Computed values

Q: What does DFT-PBEsol give for ScNi (space group Pm-3m) (at 12 GPa)?
A: The calculated band gap is 0.00 eV.

When Li2O (Fm-3m) is measured, the optical gap is 6.6 eV (optical absorption).
Task: estimate the PBEsol+D3 result for antifluorite dilithium oxide.
Answer: calculated band gap 5.11 eV

Experimentally, LiI (P63mc) has an optical gap of 6.12 eV (film, exciton spectrum).
Task: estimate the HSE06@PBE result for LiI (space group P63mc) (+1.5% shear strain between [11-20] and [0001]).
Answer: calculated band gap 5.29 eV

As measured, MgGeN2 (Pna21) has a band gap of 4.28 eV (film, optical transmittance).
Task: estimate the HSE06@PBE result for magnesium germanium nitride (space group P3m1).
Answer: calculated band gap 1.46 eV